DFT results

As2 Ge3 Te6 (No. 186) | HSE06 | calculated E_g^dir: 0.56 eV
Al1 Ga1 Nd1 O6 Tb1 (No. 2) | r2SCAN | ε_s: 19
In2 La1 Ni3 (No. 191) | r2SCAN | net spin moment: 0.0 μ_B/atom
Ti3Pt2Au2C2 (R-3m) | r2SCAN | G-modulus: 70 GPa | elastic modulus: 188 GPa
Ni3 Pd1 (No. 139) | r2SCAN | maximum on-site magnetic moment: 0.88 Bohr magnetons | saturation magnetisation μ_0M_s: 0.67 T | abs(P(E_F)): 78 % | lowest energy among non-FM spin configurations, referenced to FM: 85 meV per magnetic atom; vs observed: Ni0.75Pd0.25 (alloy, Fm-3m): saturation moment per atom = 0.59 μB
Mg2 Pd3 Y1 (No. 65) | r2SCAN | theoretical density: 7.09 g/cm³ | energy above the lowest-energy combination of other phases: 46 meV/atom | cohesive energy E_c: 4.05 eV atom⁻¹ | DOS at the Fermi level: 0.34 per eV per atom
Cu2 Li2 Se1 Si1 Te3 (No. 62) | r2SCAN | bulk modulus: 41 GPa
NaMg2Zr3 (P-6m2), face: (0 0 1) | r2SCAN+rVV10 | largest {hkl} Wulff area fraction: 47 % | equilibrium crystal shape (ECS) elongation: 1 | sphericity (Wulff construction): 0.86 | area fraction of {0001} facets in the Wulff shape: 47 %
As31 Ge8 Si8 Tl1 Zn16 (No. 1) | r2SCANh | theoretical density: 5.14 g/cm³
Cd28 Li3 Se32 V1 (No. 215) | r2SCAN+rVV10 | atomic volume: 28 Å³/atom
Ac1 Si1(041) surface (No. 63) | r2SCAN+rVV10 | surface energy per unit area: 0.9 J m-2
senarmontite (Sb2O3) | HSE06 | calculated E_g^dir: 4.51 eV | calculated band gap in the presence of spin-orbit coupling: 4.23 eV; vs observed: band gap = 4.2 eV (senarmontite); Sb2O3 (orthorhombic, Pccn): optical gap = 3.3 eV
Pt2FeGa (I4/mmm), (112) surface | r2SCAN | O adsorption energy (r2SCAN): 0.20 eV
Au11 C30 Pd1 Zr33 (No. 143) | r2SCAN | atomic volume: 14 Å³/atom
Co5 Ge1 (No. 12) | r2SCAN | enthalpy of formation: 0.0 eV atom⁻¹
Mo1 O6 Te1 (No. 14) | r2SCAN+U | enthalpy of formation: -1.4 eV atom⁻¹
KAgCuNbSe4 (Ama2) | r2SCAN+rVV10 | theoretical density: 4.75 g/cm³ | energy above the lowest-energy combination of other phases: 8 meV/atom | cohesive energy E_c: 4.00 eV atom⁻¹
Ca1 Cd1 O2 (No. 166) | r2SCAN | atomic volume: 13 Å³/atom
Nb4BS4 (I4/mcm), (210) surface | r2SCAN | work function φ: 5.7 eV
Bi1 Mg1 O6 Sb1(100) surface (No. 102) | r2SCAN | surface energy per unit area: 1.3 J m-2
Ge1 Ni8 Si12 Zn3 (No. 1) | r2SCAN | theoretical density: 5.62 g/cm³ | energy above the lowest-energy combination of other phases: 14 meV/atom | cohesive energy E_c: 4.57 eV atom⁻¹ | DOS at the Fermi level: 0.25 per eV per atom
O1 Sr1 (No. 14) | r2SCAN | average surface energy of the equilibrium crystal shape: 0.62 J m-2 | largest {hkl} Wulff area fraction: 51 % | flatness of the minimum-surface-energy crystal shape: 1.88 | equilibrium crystal shape (ECS) elongation: 1.06 | sphericity (Wulff construction): 0.81 | nanoparticle formation energy (size 5 nm): -2.766 eV atom⁻¹
La5 Mn4 O24 Sr3 Ta4 (No. 1) | r2SCAN | bulk modulus: 151 GPa
Ag3 Ba4 Si20(01-12) surface (No. 161) | r2SCAN | surface energy per unit area: 0.9 J m-2
Ca2 Ga1 Si3 (No. 44) | r2SCAN | enthalpy of formation: -0.5 eV atom⁻¹
Ba4 Hf1 Mn3 O32 P8 (No. 12) | r2SCAN+U (remark: the magnetic order is undecided) | net spin moment: 0.1 μ_B/atom
Ge1 Mo1 O10 V2 (No. 4) | r2SCAN+U | bulk modulus: 58 GPa
Br1 F2 In1(0001) surface (No. 154) | r2SCAN+rVV10 (remark: a learned potential puts a cut that couldn't be used 0.06 J/m² lower) | semilocal ionisation potential IP = E_vac − E_V: 8.88 eV | semi-local DFT electron affinity (EA): 6.68 eV
Hf1 P2 (No. 62) | r2SCAN | enthalpy of formation: -1.0 eV atom⁻¹
Ag2 Ba1 O4 (No. 88), elements: metals | r2SCAN | E_form of the lowest-energy stoichiometric antisite pair: 4.55 eV
Mg4MnTaN6 (Fdd2) | r2SCAN | atomic volume: 10 Å³/atom
Ge1 O2 (No. 217) | HSE06 | calculated E_g^dir: 5.87 eV | calculated band gap in the presence of spin-orbit coupling: 5.83 eV | theoretical density: 2.81 g/cm³ | energy above the lowest-energy combination of other phases: 26 meV/atom; vs observed: Ge1 O2 (phase not stated): density = 4.25 g/cm³; Ge1 O2 (rutile, P42/mnm): band gap = 4.68 eV